First-principles data

We ran DFT-LDA on the point defect Ge_{Sb} in CuSbAs2 [I-42d, tetragonal] (substitution level 1/8) and found that its density of states N(E) averaged over approximately EF ± 0.4 eV is 0.203 states/eV per atom. When La2Mn3RhP4 [P-4m2] is calculated with HSE, the density of states N(E) averaged over approximately EF ± 0.4 eV is 0.384 states/eV per atom. When the point defect Cr_{Au} in Au (gold) [Im-3m, cubic] (3.12% Cr doping) is calculated with WC, the density of states N(E) averaged over approximately EF ± 0.4 eV is 0.321 states/eV per atom, the spin polarization around the Fermi energy is 10.31 %, the cell spin magnetic moment is 3.993 Bohr magnetons and the highest spin moment of any atom is 3.572 Bohr magnetons. When the point defect V_{F}^× (4-fold site) in K2NaCdF6 [I4/m, tetragonal] (simulation box of 30 atoms) is calculated with r2SCAN+SOC (remark: doubtful: the average over energy may be far from the value at the Fermi level itself, and can even change the other way), the density of states N(E) averaged over approximately EF ± 0.4 eV is 0.473 states/eV per atom. We ran DFT-LDA on Nb2Mo2O9N [Imma, orthorhombic] (well-separated dopants) and found that its density of states N(E) averaged over approximately EF ± 0.4 eV is 0.173 states/eV per atom. When the point defect Bi_{Hf} in Co2HfSi2 [I4/mmm, tetragonal] (substitution level 1/5) is calculated with OFR2, the density of states N(E) averaged over approximately EF ± 0.4 eV is 0.562 states/eV per atom. We ran HSE on Ni substituting for Pd (site 2 of 3) in Y2Pd4CuGa3 [C222] (1 in 12) and found that its density of states N(E) averaged over approximately EF ± 0.4 eV is 0.408 states/eV per atom. When the point defect Fe_{Mn} in YMnCo4 [F-43m, cubic] (substitution level 1/4) is calculated with GGA-PBEsol, the density of states N(E) averaged over approximately EF ± 0.4 eV is 1.112 states/eV per atom, the spin polarization around the Fermi energy is -60.45 %, the cell spin magnetic moment is 36.43 Bohr magnetons and the highest spin moment of any atom is 3.686 Bohr magnetons. When Co2B (dicobalt boride) [I4/mcm, tetragonal] is calculated with vdW-DF, the density of states N(E) averaged over approximately EF ± 0.4 eV is 1.050 states/eV per atom, the spin polarization around the Fermi energy is -50.45 % and the highest spin moment of any atom is 0.966 Bohr magnetons. When Co2B (I4/mcm) is measured, the ordered moment is 0.764 μB (for Co, saturation magnetization). We ran r²SCAN on the point defect Sc_{Nb} in A15 Nb3Au (substitution level 1/24) and found that its density of states N(E) averaged over approximately EF ± 0.4 eV is 1.079 states/eV per atom. When HfRh4Zn2Al [P4/mmm, tetragonal] is calculated with HSE, the density of states N(E) averaged over approximately EF ± 0.4 eV is 0.188 states/eV per atom. When a neutral Ir interstitial in BaPtIrGe2 [I-4m2] (25-atom cell) is calculated with N12, the density of states N(E) averaged over approximately EF ± 0.4 eV is 0.398 states/eV per atom. We ran DFT-LDA on the point defect Te_{Se} in FeRhSe2 [P-4m2, tetragonal] (25% Te doping) and found that its density of states N(E) averaged over approximately EF ± 0.4 eV is 0.702 states/eV per atom. We ran HSEsol on PtAgCu6 [P4/mmm, tetragonal] and found that its density of states N(E) averaged over approximately EF ± 0.4 eV is 0.181 states/eV per atom. When the point defect V_{Pd}^× (site 2 of 2) in Pt5Pd3 [P4/mmm, tetragonal] (simulation box of 32 atoms) is calculated with GGA-PBEsol, the density of states N(E) averaged over approximately EF ± 0.4 eV is 1.496 states/eV per atom. When NiB [Cmcm] is calculated with DFT-LDA, the density of states N(E) averaged over approximately EF ± 0.4 eV is 0.303 states/eV per atom.